First-principles data

Calculations on the (010) surface of AuCuSn8 (C222) (11.6 Å film) with r2SCAN yield an E_vac − E_F of 4.12 eV.

Calculations on MgGeSi2N4 (I-4) with PBEsol yield a theoretical band-gap energy of 0.00 eV.

Calculations on Ta at the Nb position (Ta_Nb) in BaNb3O6 (R3m) (sublattice concentration 1/9) with vdW-DF-cx (remark: doubtful: it includes the strain energy of another functional's geometry) yield a substitution energy of -0.07 eV.

With PBEsol, we obtain for Cu5SbAsO10 (P1) (remark: doubtful) a formation energy from the elements of -0.78 eV atom⁻¹.

With r2SCAN+D3(BJ)-ATM, we obtain for hexagonal LaCl3 (P63/m) a static relative permittivity of 8.9. Measurements on LaCl3 (P63/m) find a static permittivity of 9.56 (hexagonal, single crystal, along c, 82 K, IR reststrahlen reflection fit).

Calculations on a (111) film of Co (about 8 Å thick, with Au for the outermost Co) with AM05 yield an E_vac − E_F of 5.28 eV.

Calculations on ordered Sb2Se0.5Te2.5 (C2/m) with LDA yield a formation energy from the elements of -0.14 eV atom⁻¹.

With PBE, we obtain for Cu at the Zn position (Cu_Zn) in zinc silicon nitride (R3m) (-1% biaxial strain in the (0001) plane (indexed on the ordered cell), 1 in 7) (remark: doubtful) a total spin moment m_s of the cell of 0.999 Bohr magnetons and a largest atomic spin magnetic moment of 0.324 Bohr magnetons.

Calculations on LuSi2NbO8 (I-4m2) with PBE yield a volume per atom of 10.9 Å³ per atom.

Calculations on the (001) surface of NbPS (Immm) (18.0 Å film) with r2SCAN yield an E_vac − E_F of 5.18 eV.

Calculations on the ordered CuGa0.5Al0.5O2 (10-10) surface (P-3m1) (12.6 Å thick film) with LDA yield an electron affinity of 4.38 eV.

Calculations on the ordered Mg0.75Zn0.25O (100) surface (I4/mmm) (10.7 Å thick film) with PBE yield an electron affinity of 2.48 eV.

With PBE, we obtain for the (110) surface of rock-salt HfC (Fm-3m) (6.6 Å film) an E_vac − E_F of 3.30 eV. In the lab, HfC (Fm-3m) shows a work function of 3.4 eV.

With HSE06@PBE, we obtain for the rock-salt lead sulfide (110) surface (4.2 Å thick film) a theoretical band-gap energy of 2.43 eV. Measurements on bulk PbS (galena, Fm-3m) find a band gap of 0.4 eV.

With PET-OMat-S (machine-learned potential), we obtain for Bi substituting for Ge in ZrTiGe2O8 (Immm) (1 in 6) a substitution energy of 2.59 eV.

Calculations on Zn at the Al position (Zn_Al) in AlBNSb (R3m) (14.3% Zn doping) with r2SCAN yield a lattice parameter along the a axis of 3.413 Å, a unit-cell edge length c of 17.38 Å, an average nearest-neighbor distance at the 3-coordinate dopant site of 2.219 Å and a volumetric strain based on volume per atom of 0.460 %.

With WC, we obtain for AlInGa2O6 (R3) (remark: doubtful) a reciprocal of the direction-averaged inverse hole effective mass of 1.465 m_e.

With LDA, we obtain for a neutral H-site vacancy (V_H) in Cu4NH (P-42m) (+1.2% biaxial (001) strain, 24-atom supercell, elemental reference states) (remark: doubtful: it includes the strain energy of another functional's geometry) an E_form of 0.43 eV.

With PBEsol, we obtain for In at the Mo position (In_Mo) in KLaMoO4 (P4/nmm) (sublattice concentration 1/4) a lattice parameter along the a axis of 3.947 Å, a unit-cell edge length c of 13.39 Å, an average nearest-neighbor distance at the 6-coordinate dopant site of 2.227 Å and a volumetric strain based on volume per atom of 2.734 %.

Calculations on Ca substituting for Sc (site 1 of 2) in LuSc3N4 (R-3m) (1 in 12) with PBEsol yield a substitution energy of 3.43 eV.

With PBE, we obtain for the RuCuAl2 (110) surface (P4/mmm) (4.3 Å thick film) a mean density of states in a window of roughly ±0.2 eV centred on E_F of 0.594 states/eV per atom.

Calculations on the scandium phosphide (11-20) surface (P6_3/mmc) (3.7 Å thick film) with PBE yield an electron affinity of 4.11 eV.

Calculations on SnSi5Ge6 (P3m1) with revPBE yield a theoretical highest occupied to lowest unoccupied eigenvalue gap of 0.000 eV.

With PBEsol, we obtain for the (001) surface of Cr (Im-3m) (9.9 Å film) (remark: doubtful) an E_surf of 4.05 J m-2. Experiment gives Cr (Im-3m) a mean surface energy of 2.3 J/m² (solid-vapor, at the melting point).

Calculations on the Sn3Bi2 (0001) surface (P-3m1) (21.0 Å thick film) with PW91 (remark: doubtful: the k-mesh, or the interpolation on it, may be too coarse) yield a mean density of states in a window of roughly ±0.2 eV centred on E_F of 0.491 states/eV per atom.

With LDA, we obtain for HfTiN2 (P4/mmm) (under +2% of biaxial strain in the (001) plane) a mean density of states in a window of roughly ±0.4 eV centred on E_F of 0.403 states/eV per atom.

Calculations on the L12 NbCo3 (111) surface (6.2 Å thick film) with PBE (remark: doubtful: it includes the strain energy of another functional's geometry) yield an E_surf of 2.63 J m-2.

With PET-OMat-S (machine-learned potential), we obtain for copper chromium disulfide (R3m) a volume per atom of 16.5 Å³ per atom. In experiments on CuCrS2 (R3m), the volume is 16.35 Å³/atom (300 K, diffraction).

Calculations on Na2Bi2SO3 (Imm2) with r2SCAN yield an electron effective mass m* of 0.67 m_e.

Calculations on ordered W0.5Mo0.5S0.5Se1.5 (Pmn2_1) with PBE+D3(BJ) yield a theoretical largest energy gap near the Fermi level of 0.784 eV and a theoretical highest occupied to lowest unoccupied eigenvalue gap of 0.784 eV.

Calculations on the (11-20) surface of A-type Y2O3 (P-3m1) (11.0 Å film) with r2SCAN+D3(BJ)-ATM yield an electron affinity of 1.17 eV. As measured, Y2O3 (Ia-3) has an electron affinity of 1.84 eV.

With MACE-MPA-0+D3(BJ) (machine-learned potential), we obtain for the ordered Hf0.5Ti0.5O2 (001) surface (P2_1/c) (5.2 Å thick film) an E_surf of 1.25 J m-2.